First-principles data

Compound, Space group, Case, measured, Theory, Remark, net magnetic moment μ [μB/atom]
Ba3Fe3Al2, P63/mmc, -, -, PBE, -, 0.00
CoNi, Pm-3m, -, "Co0.5Ni0.5 (alloy, Fm-3m): saturation moment per atom = 1.14 μB", revTPSS, -, 1.18
Fe3Co2Pd, "P4/mmm, tetragonal", -, -, r2SCAN, -, 2.18
Mn2P2S3Se3, "Cm, monoclinic", -1% biaxial strain in the (001) plane, -, PBE0, -, 0.00
CoCrO4, "Cmcm, orthorhombic", -, -, r2SCAN, -, 0.36
CaIrO3, "Cmcm, orthorhombic", -, "saturation moment per atom = 0.008 μB (polycrystal, 5 K, SQUID magnetometry)", r2SCAN, -, 0.20
Co3ZnC, Pm-3m, -, -, PW91, -, 0.00
NiTiO3, "R3c, rhombohedral", +2% biaxial strain in the (0001) plane, "unstrained NiTiO3 (R-3): saturation moment per atom = 0.446 μB (in a saturating field, 1.5 K, pulsed-field magnetisation)", r2SCAN, -, 0.00
CaV2P4O14, "P-1, triclinic", -, -, r2SCAN, -, 0.19
NaMnO2, "P-1, triclinic", -, -, HSE06, -, 0.00
MnCoPdNi, Pmm2, +3% biaxial strain in the (001) plane, -, PBEsol, -, 1.57
CrTiCN, "Cm, monoclinic", +0.75% biaxial strain in the (001) plane, -, LDA, -, 0.00
L10 FeNi, -, -, "Fe0.5Ni0.5 (alloy, Fm-3m): saturation moment per atom = 1.56 μB (single crystal, 300 K, disordered, volume magnetization)", PBEsol, -, 1.58
V2Ga4O9, Pbam, -, -, PBE+U, -, 0.27
Fe3Co2Mn, P-3m1, -, -, PBEsol, -, 2.07
YCo5, P6/mmm, -, saturation moment per atom = 1.388 μB, r2SCAN, -, 1.31
GdNi9Sn2, P4/mbm, -, -, PBE+U, -, 0.57
B2 AlNi, -, on the lattice of AlCu, -, optB88-vdW, -, 0.00
MoReS4, P-6m2, -, -, PBE, -, 0.09
Fe5Si3, "P63/mcm, hexagonal", -1.2% biaxial strain in the (0001) plane, "unstrained Fe5Si3 (D8_8 (Mn5Si3 type), P63/mcm): saturation moment per atom = 0.606 μB (0 K)", LDA, -, 0.92
CsGaRe2O6, "P4/mmm, tetragonal", -, -, PBE, doubtful, 0.00
CrAlCl6, R3, -, -, rev-vdW-DF2, -, 0.38
Ru4CoNiAl6, "Cmmm, orthorhombic", -, -, LDA, -, 0.02
CrTaNbC3, "Amm2, orthorhombic", spins ferromagnetic, -, PBEsol, -, 0.32